Computed values

PBE+D3 run on Ga3AlP4 (P3m1) finished: theoretical direct gap Eg,dir = 1.481 eV
HSE06 run on AgCrTe2 (R3m, rhombohedral) finished: magnetic moment = 0.8 Bohr magnetons per atom
PET-OMat-S (machine-learned potential) run on scotlandite (lead sulfite), -1% strain applied along the [001] axis finished: volume per atom = 15 A^3/atom; vs experimental value: unstrained PbSO3 (P21/m): volume = 14.77 Å³/atom (diffraction)
LDA run on WNbMo2 (P2/m, monoclinic) finished: volume per atom = 16 A^3/atom
MACE-MPA-0+D3(BJ) (machine-learned potential) run on wurtzite cadmium sulfide finished: shear modulus (VRH average) = 11.35 GPa, Young's modulus E in the Hill approximation = 31.88 GPa, elastic tensor component C11 = 71.06 GPa, elastic tensor component C12 = 53.86 GPa, elastic tensor component C13 = 40.71 GPa, elastic tensor component C33 = 88.52 GPa; vs experimental value: shear modulus = 15 GPa (hexagonal, 293 K, polycrystal average from single-crystal data), Young's modulus = 45 GPa, C11 = 85.65 GPa (hexagonal, single crystal, constant electric field), C12 = 53.2 GPa, C13 = 47.9 GPa (hexagonal, single crystal, 293 K, ultrasonic), C33 = 93.8 GPa (hexagonal, class 6mm)
PBEsol run on iridium oxide (P4_2/mnm, tetragonal), uniaxial strain ∥ [001]: +2%, transverse dimensions constant finished: density of states within about 0.2 eV of the Fermi energy = 0.481 states/eV per atom, strain energy Es = 8.565 meV atom⁻¹, uniaxial stress σ (positive in tension) = 12.86 GPa
PET-OMat-S (machine-learned potential) run on In2BiSbS4 (C2/m, monoclinic) finished: shear modulus (VRH average) = 17.42 GPa, Young's modulus E in the Hill approximation = 46.20 GPa, VRH Poisson's ratio = 0.326, polycrystalline longitudinal elastic wave velocity vl = 3.517 km s⁻¹, vt (polycrystal) = 1.786 km s⁻¹, Debye temperature from elastic wave velocities = 200.7 K
PBE run on AlAu (R-3m) (remark: without LO-TO splitting) finished: ω_max(Γ) = 229 cm⁻¹
AM05 run on tin monosulfide (Fm-3m, cubic), in the unit cell of PbS finished: polycrystalline longitudinal elastic wave velocity vl = 4.068 km s⁻¹, vt (polycrystal) = 2.452 km s⁻¹, Debye temperature from elastic wave velocities = 273.0 K; vs experimental value: unstrained SnS (Pnma): longitudinal speed of sound = 3715 m/s (ultrasonic pulse echo), transverse speed of sound = 1701 m/s, or 1.701 km/s (ultrasonic pulse echo), Debye temperature = 190 K (effective lattice temperature seen by Sn, high-temperature region, 119Sn Mössbauer recoil-free fraction)
PET-MAD-S 1.6 (machine-learned potential) run on ZnBi5 (P-62m, hexagonal), under an applied pressure of 6 GPa (remark: doubtful: it relaxed to a cell whose proportions differ from the given one's by over 8%) finished: volume per atom = 27 A^3/atom
PBE run on titanium orthosilicate (C2, monoclinic), (001) plane strained biaxially by +2%, remaining dimensions unchanged finished: theoretical direct gap Eg,dir = 3.697 eV
GFN1-xTB (tight binding) run on WMoS4 (P-3m1) finished: theoretical bandgap energy = 0.7 eV; vs experimental value: WMoS4 (alloy, P63/mmc): band gap = 1.4 eV (photoluminescence at ambient conditions)